First-principles data

triclinic Tl₅In₃Zr₂Te₈ in #1 / MACE-MPA-0 (machine-learned potential) / Debye temperature ΘD from the average sound velocity: 105.7 K
rhombohedral Hf₂ZnC in #166 / DFT-PBEsol / wavenumber of the lowest-lying optical phonon at the Brillouin zone centre (negative if imaginary): 115.1 cm^-1
Ta12V in R-3m, neutral V vacancy, 52-atom cell / DFT-HSE06 / density of states within about 0.4 eV of the Fermi energy: 0.654 states/eV per atom
FeSbSe in P21/c, (010) surface, 12.1 Å film / WC / calculated bandgap: 0.19 eV
rhombohedral In₂Sb₂S₃Te₃ in #160, Zn_{In} (next to 6 S), Zn doping level: 12.5% / r²SCAN+D3(BJ) / a-axis lattice constant: 4.032 Å / length of lattice vector c: 57.91 Å / ⟨d⟩ from the doped site to its 6 NNs: 2.917 Å / relative change in volume per atom: -0.172 %
trigonal InGa₂P₂As in #156, neutral V_{Ga} (site 3 of 4), 36-atom host supercell / DFT-HSE06 / calculated widest band gap in the vicinity of the Fermi level: 0.510 eV / calculated highest occupied to lowest unoccupied eigenvalue gap: 0.000 eV
rhombohedral Ta₂Mo₃(0001) slab in #166, film thickness 13.9 Å / DFT-r2SCAN / work function Φ: 3.77 eV
trigonal Al₃GaN₄ in #156, neutral V_{N} (site 4 of 4), 32-atom host supercell / SCAN (remark: doubtful) / calculated widest band gap in the vicinity of the Fermi level: 2.689 eV [measured: Al3GaN4 (alloy, P63mc): band gap = 5.2 eV (film, doped, 295 K, photoluminescence)]
tetragonal Fe₂Co₂Ni(100) slab in #107, film thickness 4.9 Å / DFT-PBEsol / net magnetization: 1.90 μB/atom
Ti2V3C4 in C2/m, W substituting for V (5-fold site), 1 in 9 / MACE-MPA-0 (machine-learned potential) / substitution energy: 0.71 eV
In8SeS7 in Pm, P substituting for S (site 1 of 7), 1 in 14 / DFT-HSE06 / calculated widest band gap in the vicinity of the Fermi level: 1.481 eV / calculated highest occupied to lowest unoccupied eigenvalue gap: 0.000 eV
CaRh2GaSi in I4mm, (100) surface, 8.2 Å film / MS0 (remark: doubtful: it includes the strain energy of another functional's geometry) / surface energy per unit area: 1.76 J m-2
Mg5Zn4Al4 in I4/m, (101) surface, 3.8 Å film / SOGGA / work function Φ: 3.73 eV
hexagonal RhZn₂Ga(0001) slab in #194, film thickness 4.0 Å / DFT-r2SCAN (remark: doubtful) / work function Φ: 4.11 eV
D019 Ti₃In, Ta_{Ti}, sublattice concentration 1/18 / DFT-r2SCAN / substitution energy: 0.29 eV
Cd4SnGe3As8 in I-4m2 / DFT-r2SCAN / ΔEf: -0.10 eV/atom
monoclinic Cu₂Hg₄Al₂Te₃Se₅ in #6 / optB88-vdW (remark: doubtful: it includes the strain energy of another functional's geometry) / ΔH_mix relative to CuHg₂AlTe₄ (Pmn21) and CuHg₂AlSe₄ (Pmn21): 18.47 meV/atom
tetragonal EuFCl(100) slab in #129, film thickness 8.0 Å / HSEsol / electron affinity χ: 1.31 eV
cubic BaPt₄In in #216, neutral In_{Pt}, 24-atom host supercell / DFT-PBEsol / mean outward displacement of first-shell atoms from the defect site: 0.002 Å / maximum displacement of a host atom from its unrelaxed position: 0.119 Å
monoclinic YAu₃Ga₂(110) slab in #12, film thickness 8.5 Å / DFT-r2SCAN / surface energy per unit area: 1.10 J m-2
tetragonal V₅Se₄(101) slab in #87, film thickness 12.3 Å / DFT-HSE06 / calculated bandgap: 0.00 eV
monoclinic NbVS₅ in #11, freestanding sheet, thickness 1 layer / DFT (LDA) / work function Φ: 4.99 eV
Ac2MnO2Se2 in P-1, neutral Ac vacancy, 28-atom cell / DFT-HSE06 / calculated widest band gap in the vicinity of the Fermi level: 1.494 eV / calculated highest occupied to lowest unoccupied eigenvalue gap: 1.494 eV / net spin magnetization integrated over the cell: 1 μB / max. atomic spin moment ms: 4.217 μB
monoclinic K₃Na₃Cd₃Sn₂PbS₁₂ in #5 / MS2 / directional harmonic mean hole mass ⟨1/mh*⟩⁻¹: 1.026 mₑ / optical transition energy (median): 5.970 eV
monoclinic MnBeTe₂ in #8 / LC-ωPBE (remark: not the ground state) / max. atomic spin moment ms: 4.644 μB
rhombohedral MgCdS₂ in #160, neutral Mgᵢ, supercell size: 32 atoms, reference: pure elements / DFT-PBEsol / defect formation enthalpy ΔHf: 1.62 eV
RbK2OsO4 in I-4m2, (100) surface, 12.7 Å film / r²SCAN+rVV10 / ionization potential (IP): 3.57 eV
triclinic Mg₅Zn₇Ge₆O₂₄ in #1 / optB88-vdW (remark: doubtful: it includes the strain energy of another functional's geometry) / ΔH_mix relative to Zn₂GeO₄ (R3̄) and Mg₂GeO₄ (R3̄): -2.495 meV/atom
monoclinic Fe₃Pt₂Pd(001) slab in #10, film thickness 13.0 Å / mTASK / net magnetization: 1.85 μB/atom
tetragonal Y₂NiIn in #123 / MACE-MPA-0 (machine-learned potential) / ΔEf: -0.44 eV/atom
rhombohedral In₃GaS₃Se₃ in #146, neutral V_{S}, 40-atom host supercell / r²SCANh / calculated widest band gap in the vicinity of the Fermi level: 0.943 eV / calculated highest occupied to lowest unoccupied eigenvalue gap: 0.943 eV
tetragonal Sr₃Ga₂O₆ in #139 / vdW-DF2 (remark: doubtful: it includes the strain energy of another functional's geometry) / ΔEf: -2.66 eV/atom